Computed values

Within MS0, S_O in La3BiO (R-3m) (1/9 substitution) (remark: doubtful: it includes the strain energy of another functional's geometry) is found to have an energy of substitution of 2.6 eV.
Within DFT-r2SCAN, a neutral N vacancy (site 4 of 4) in InAl2N3 (R3) (24-atom cell) (remark: doubtful: the moment doesn't fit the electron count, so bands are partly filled on this k-mesh) is found to have a M_tot per cell of 0.875 μB and a maximum spin magnetic moment on a single atom of 0.063 μB.
Within rev-vdW-DF2, Kr_i^{0} in ordered SnS1.5Se0.5 (P3m1) (24-site supercell, all Δμ = 0 relative to the elemental phases) is found to have an E_form of 2.7 eV.
Within DFT-HSE06, the (101) surface plane of ZrCo2Ni4 (I4/mmm) (3.7 Å thick film) is found to have a theoretical energy band gap of 0.0 eV.
Sc6MnGa5 (Immm) was studied in SG4, where its DOS near EF (about ±0.4 eV) equals 0.428 states/eV per atom.
Within DFT-HSE06, ordered ScTe0.5Se0.5 (P4/mmm) is found to have a DOS near EF (about ±0.4 eV) of 0.538 states/eV per atom.
A (111) surface slab of Hf3Si (≈7 Å thick, Hf → Ti substitution at the outermost Hf sites) was studied in DFT-HSE06, where its magnetization M equals 0.9 Bohr magnetons per atom.
Within DFT-HSE06, Zn_Ag^{0} in AgZn5 (P-62m) (supercell of 36 atoms) (remark: doubtful) is found to have a DOS near EF (about ±0.4 eV) of 0.171 states/eV per atom.
O substituting for N (next to 1 Ti and 5 Zr) in Zr3TiN4 (I4/mmm) (1 in 16) was studied in DFT-HSE06, where its DOS near EF (about ±0.4 eV) equals 0.325 states/eV per atom.
Vanadium substituting for molybdenum in a sheet of MgTeMoO6 (1/4 substitution) was studied in BEEF-vdW, where its M_tot per cell equals 1 μB and its maximum spin magnetic moment on a single atom equals 0.235 μB.
The (001) surface plane of Nb5Ru6Pd (Immm) (19.1 Å thick film) was studied in DFT-PBEsol, where its work function Φ equals 4.6 eV.
Within GAM, BaCuO4 (P-1) (remark: doubtful) is found to have a directional harmonic mean hole mass ⟨1/mh*⟩⁻¹ of 2.682 m₀.
SnC2N4 (Pn-3m) was studied in DFT-HSE06, where its density ρ equals 1.715 g/cm³, its average nearest-neighbor distance ⟨dNN⟩ equals 1.308 Å, its lattice parameter a equals 7.274 Å and its average distance between Sn and its 4 nearest neighbours equals 1.948 Å.
Ti_Lu in LuCuO2 (P6_3/mmc) (1/8 substitution) was studied in r²SCAN+D3(BJ)-ATM, where its M_tot per cell equals 1 μB.
Within DFT-PBEsol, ordered Li4Sn0.5Ge0.5O4 (Amm2) is found to have a density ρ of 3.442 g/cm³, an average nearest-neighbor distance ⟨dNN⟩ of 1.886 Å, a lattice parameter a of 6.199 Å, a b-axis length of 7.971 Å, a lattice parameter c of 7.320 Å and an average distance between Ge and its 4 nearest neighbours of 1.782 Å.
Within DFT-PBEsol, a (010) surface slab of Ta3Al (film thickness ~10 Å, plane indexed on the ordered lattice, In replacing the outermost Al atoms) is found to have a DOS near EF (about ±0.2 eV) of 0.950 states/eV per atom.
Sb_Te in Ga2S2Te (I4_1md) (1/8 substitution) was studied in BEEF-vdW (remark: doubtful: it includes the strain energy of another functional's geometry), where its energy of substitution equals 1.1 eV.
B substituting for Zn (site 2 of 2) in Zn3Ta2O8 (C2/c) (1 in 6) was studied in r²SCAN+D3(BJ)-ATM (remark: doubtful: it includes the strain energy of another functional's geometry), where its energy of substitution equals 1.1 eV.
The (001) surface plane of RbReO4 (rubidium perrhenate) (I4_1/a) (13.0 Å thick film) was studied in DFT-r2SCAN, where its surface energy per unit area equals 0.2 J m⁻².
Within DFT-HSE06, PbPdF4 (I4/mcm) is found to have a lattice parameter a of 5.938 Å and a lattice parameter c of 10.85 Å. Measurements on PbPdF4 (I4/mcm) find a = 5.873, c = 10.833 Å (KBrF4 type).
Within DFT (LDA), V_Ir^{0} in Ti2Fe2IrRhAl2 (P-4m2) (32-site supercell, all Δμ = 0 relative to the elemental phases) (remark: doubtful: it includes the strain energy of another functional's geometry) is found to have an E_form of 3.7 eV.
Zr4Zn3Al (P4/mmm) was studied in optPBE-vdW, where its DOS near EF (about ±0.2 eV) equals 0.701 states/eV per atom.
Within DFT-r2SCAN, the (100) surface of Fe7Ni3 (C2/m) (18.8 Å film) is found to have a work function Φ of 4.2 eV.
Within DFT-HSE06, the (11-20) surface plane of ordered Sr0.5Ca0.5CuAs (P-3m1) (4.2 Å thick film) is found to have a theoretical Eg^dir of 1.438 eV.
Within DFT-r2SCAN, cubic antiperovskite Ba3SnO is found to have a cell volume per atom of 33 Å3/atom. In the lab, it shows a volume of 32.34 Å³/atom (diffraction).
In_Ga in Ga2Al (P4/mmm) (1/36 substitution) was studied in DFT-PBEsol, where its DOS near EF (about ±0.4 eV) equals 0.386 states/eV per atom.
Pb_Sn (site 1 of 7) in Co2Sn13 (P-1) (1/26 substitution) was studied in DFT-r2SCAN, where its lattice parameter a equals 6.857 Å, its b-axis length equals 6.916 Å, its lattice parameter c equals 8.835 Å, its avg. dopant–NN distance (2 neighbors) equals 2.467 Å and its volumetric strain based on volume per atom equals 0.390 %.
Within r²SCAN+D3(BJ)-ATM, RhPt3In (Cmcm) is found to have a theoretical energy band gap of 0.0 eV.
ScCo2Sn (P4/mmm) was studied in r²SCAN+rVV10, where its cell volume per atom equals 15 Å3/atom. Experimentally, ScCo2Sn (Fm-3m) has a volume of 14.81 Å³/atom (diffraction).
The (10-10) surface plane of LaIr (P6_3/mmc) (3.8 Å thick film) was studied in DFT-r2SCAN, where its DOS near EF (about ±0.2 eV) equals 0.780 states/eV per atom.
Within MS-B86bl, TiPdSi (P-62m) is found to have a DOS near EF (about ±0.2 eV) of 0.524 states/eV per atom.
Fe_Ni in MgNiO2 (Pmmm) (1/8 substitution) was studied in r²SCAN+rVV10, where its energy of substitution equals 0.1 eV.